Q: What does PET-MAD-S 1.6 (machine-learned potential) give for AgGaSeTe in P3m1?
A: The incompressibility is 45 GPa.

In experiments on Sn (Fd-3m), the bulk modulus is 42.6 GPa (α (diamond cubic)).
Q: What does GGA-PBEsol give for alpha-tin in Fd-3m?
A: The incompressibility is 41 GPa.

Task: estimate the PET-MAD-S 1.6 (machine-learned potential) result for TlHgCl3 in Pm-3m.
Answer: incompressibility 36 GPa

Q: What does PBE+D3(BJ) give for In4TeSe2S in P3m1?
A: The incompressibility is 26 GPa.

Q: What does PET-MAD-S 1.6+D3(BJ) (machine-learned potential) give for In5P2As3 in Imm2?
A: The incompressibility is 61 GPa.

Measurements on Cu (Fm-3m) find a bulk modulus of 138 GPa (293 K).
Q: What does GGA-PBEsol give for hcp copper in P63/mmc?
A: The incompressibility is 164 GPa.

Experiment gives SnO2 (Pbcn) a bulk modulus of 199 GPa (powder, X-ray diffraction in a diamond anvil cell).
Q: What does r²SCAN give for scrutinyite-type tin dioxide?
A: The incompressibility is 200 GPa.

When LiF (Fm-3m) is measured, the bulk modulus is 70 GPa (isothermal, extrapolated to 0 K).
Task: estimate the GGA-PBEsol result for LiF in Fm-3m.
Answer: incompressibility 73 GPa

Task: estimate the CHGNet 0.3.0 (machine-learned potential) result for Sr3HfNb2O9 in P4/mmm.
Answer: incompressibility 147 GPa

Task: estimate the PET-MAD-S 1.6+D3(BJ) (machine-learned potential) result for Ba3Y2S6 in I4/mmm (remark: doubtful: the cell is unstable against strain in DFT).
Answer: incompressibility 48 GPa

Task: estimate the GGA-PBE result for L12-ordered NiPd3 (on the lattice of Al3Ni).
Answer: incompressibility 178 GPa

Q: What does SevenNet-l3i5 (machine-learned potential) give for Ba2SrNb3O9 in P4/mmm?
A: The incompressibility is 168 GPa.

Task: estimate the PET-MAD-S 1.6 (machine-learned potential) result for Pb2GeSn in P3m1.
Answer: incompressibility 40 GPa

Task: estimate the SevenNet-0 (machine-learned potential) result for Ni2MnIn in Pm-3m.
Answer: incompressibility 118 GPa

Task: estimate the GGA-PBEsol result for half-Heusler TiFeSb.
Answer: incompressibility 136 GPa

Task: estimate the PET-OMat-S (machine-learned potential) result for YInN2 in P4/mmm (on the lattice of YScN2).
Answer: incompressibility 187 GPa